## AcVO$_{4}$ (I4$_{1}$/amd, tetragonal)
r²SCAN+U results
magnetic moment: 0.00 μB per atom

## Li4Ni3O3F4 (I4/mmm)
r²SCAN+U results
formation energy per atom: -2.31 eV atom⁻¹

## FeCrF6 (R-3), start: r²SCAN
DFT (r²SCAN) results
energy gap E$_{g}$ of the r²SCAN calculation used as input to G₀W₀: 1.60 eV

## Li$_{2}$BaTe$_{2}$ (Pnma, orthorhombic)
HSE06 hybrid DFT results
computed minimum direct band gap: 2.43 eV

## Er$_{3}$Rh$_{5}$Al$_{2}$ (R-3m, rhombohedral)
r2SCAN meta-GGA results
ρ: 10.58 g/cm3
electronic DOS g(E$_{F}$): 0.332 per eV per atom

## SrGeV$_{2}$O$_{8}$ (C2/m, monoclinic)
r2SCAN meta-GGA results
mean atomic volume: 13.7 Å³ per atom

## CsMgSb (P6$_{3}$/mmc, hexagonal)
HSEsol results
magnetic moment: 0.00 μB per atom

## ZrSiS (P4/nmm, tetragonal)
r²SCAN+rVV10 results
computed E$_{gap}$: 0.00 eV
measured: band gap 0 eV (tetragonal layered, metallic, no gap)

## MnTcOBr4 (P2/m)
r²SCAN+U+rVV10 results
formation energy per atom: -1.05 eV atom⁻¹

## AlO(OH) (Cmc2$_{1}$, orthorhombic)
r²SCAN+rVV10 results
magnetic moment: 0.00 μB per atom

## CsBaAlF$_{6}$ (F-43m, cubic)
HSE06 hybrid DFT results
computed minimum direct band gap: 9.46 eV
ρ: 4.52 g/cm3
E$_{hull}$ (compound itself excluded from the hull): 44 meV per atom

## GdNbN2 (R-3m)
r2SCAN meta-GGA results
B$_{0}$: 235 GPa

## Hf$_{3}$PdAu$_{2}$Al$_{3}$ (R3m, rhombohedral), nonmagnetic calculation
r2SCAN meta-GGA results
ρ: 10.85 g/cm3
cohesive energy of the solid: 5.13 eV atom⁻¹
electronic DOS g(E$_{F}$): 0.55 per eV per atom

## RhF4 (Fdd2)
r2SCAN meta-GGA results
ρ: 4.73 g/cm3
E$_{hull}$ (compound itself excluded from the hull): -2 meV per atom
cohesive energy of the solid: 3.44 eV atom⁻¹

## KAg$_{3}$Te$_{2}$ (C2/m, monoclinic)
HSEsol results
formation energy per atom: -0.47 eV atom⁻¹

## KPbFe2O3F3 (Pc)
r²SCAN+U results
highest magnetic moment on any atom: 3.80 Bohr magnetons
net magnetization: 0.00 T
lowest energy among non-FM spin configurations, referenced to FM: -276.1 meV per magnetic atom

## P$_{4}$S$_{3}$I$_{2}$ (Cm, monoclinic)
r²SCAN+D4 results
magnetic moment: 0.00 μB per atom

## CeYAs (I4/mmm)
r2SCAN meta-GGA results
highest magnetic moment on any atom: 0.77 Bohr magnetons
net magnetization: 0.00 T
absolute spin polarisation at the Fermi level: 0.0 %
lowest energy among non-FM spin configurations, referenced to FM: -7 meV per magnetic atom

## Th2O2NH (P-4m2)
r2SCAN meta-GGA results
shear elastic modulus: 86 GPa
Young's modulus: 221 GPa

## K2NiPdF6 (P4/m)
r²SCAN+U results
magnetic moment: 0.00 μB per atom

## PaN (Fm-3m)
r2SCAN meta-GGA results
mean atomic volume: 15.1 Å³ per atom

## FeTiO$_{3}$ (P-1, triclinic)
r²SCAN+U results
highest magnetic moment on any atom: 3.36 Bohr magnetons
lowest energy among non-FM spin configurations, referenced to FM: -5 meV per magnetic atom
measured: FeTiO3 (R-3): ordered moment 4 μB (for Fe, approximate, neutron diffraction)

## kutnohorite CaMn(CO$_{3}$)$_{2}$
r²SCAN+U results
magnetic moment: 0.00 μB per atom

## LaSeBr (P2$_{1}$/c, monoclinic)
r²SCAN+rVV10 results
E$_{hull}$ (compound itself excluded from the hull): 17 meV per atom